First-principles data

europium silicide (EuSi$_{3}$) (P4/mmm) by GGA-PBEsol => net magnetic moment 0.00 μB per atom
Au4CoIn2Sn (Pmm2), on the lattice of Au4AgIn2Sn by GGA-PBEsol => net magnetic moment 0.23 μB per atom
VNbO4 (P21), spins ferromagnetic by GGA-PBE => net magnetic moment 0.33 μB per atom
tetragonal SrRuO$_{3}$ (I4/mcm), +2.4% biaxial strain parallel to (001) by GGA-PBE => net magnetic moment 0.36 μB per atom [expt.: unstrained SrRuO3 (orthorhombic distorted perovskite (GdFeO3 type), Pnma): saturation moment per atom = 0.28 μB (high-field magnetization)]